First-principles data

AlAuOSe (Cmme, No. 67) by r2SCAN meta-GGA => volume 15.9 Å³/atom
AlN2Y (P3m1, No. 156) by AM05 => volume 14.2 Å³/atom
F6LiRbZr (P312, No. 149) by HSE06 hybrid DFT => volume 17.6 Å³/atom
AsGa2In3P4 (Imm2, No. 44), biaxially strained by -1.5% in the (001) plane by r2SCAN meta-GGA => volume 23.6 Å³/atom
AsGaIn2P2 (Cm, No. 8) by r2SCAN meta-GGA => volume 22.9 Å³/atom
HfIn6 (Fm-3m, No. 225) by rMS-RPBEl => volume 25.1 Å³/atom
SSe2TeTi2 (P3m1, No. 156) by rVV10 => volume 23.2 Å³/atom
SrNb2O6 (strontium metaniobate) (Pbam, No. 55) by DFT (PBEsol) => volume 13.2 Å³/atom; vs experimental value: SrNb2O6 (P21/c): volume = 13.18 Å³/atom (diffraction)
Sr2CuO3 (distrontium copper trioxide) (Immm, No. 71), biaxially strained by -1.2% in the (001) plane by DFT (PBEsol) => volume 13.9 Å³/atom; vs experimental value: unstrained Sr2CuO3 (Immm): volume = 14.54 Å³/atom (diffraction)
BaNi4Si4Sr3 (I4mm, No. 107), biaxially strained by +0.75% in the (100) plane by r2SCAN meta-GGA => volume 24.8 Å³/atom
BaAl2O4 (barium aluminum oxide) (I41/a, No. 88) by r2SCAN+D3(BJ)-ATM => volume 13.1 Å³/atom; vs experimental value: BaAl2O4 (P6322): volume = 14.88 Å³/atom (diffraction)
BeCdO2 (Pmc21, No. 26) by r2SCAN meta-GGA => volume 10.6 Å³/atom
Ba2LaO6Ru (R-3, No. 148), biaxially strained by -0.75% in the (0001) plane by r2SCAN meta-GGA (remark: not the ground state) => volume 15.6 Å³/atom; vs experimental value: unstrained Ba2LaO6Ru (P-1): volume = 15.59 Å³/atom (diffraction)
ScO2 (scandium dioxide) (C2/m, No. 12), [100] axis strained uniaxially by -1.5% by r2SCAN meta-GGA => volume 10.5 Å³/atom
AgAu (P-3m1, No. 164) by optPBE-vdW => volume 18.2 Å³/atom
GaMg2Zr (I4/mmm, No. 139) by DFT-LDA => volume 19.8 Å³/atom
ZrTi2InB (P4/mmm) by DFT (PBEsol) => volume 17.1 Å³/atom
NbMoRh2Al4 (P-4m2) by DFT-LDA => volume 14.5 Å³/atom
SiC (carborundum) (P42/mnm, No. 136), [100] axis strained uniaxially by -2% by PET-MAD-S 1.6 (machine-learned potential) => volume 10.7 Å³/atom; vs experimental value: unstrained SiC (R3m): volume = 10.33 Å³/atom (diffraction)
Ga4InP5 (I-4m2, No. 119) by r2SCAN meta-GGA => volume 21.3 Å³/atom
W2IrCu (Fmmm) by r2SCAN meta-GGA => volume 14.4 Å³/atom
BaAlGa2Si (I4mm) by PET-MAD-S 1.6 (machine-learned potential) => volume 22.2 Å³/atom
Cu4TiTeS3 (Cm) by r2SCAN meta-GGA => volume 18.7 Å³/atom
IrNiW2 (Pmmm, No. 47) by HSE06 hybrid DFT => volume 14.0 Å³/atom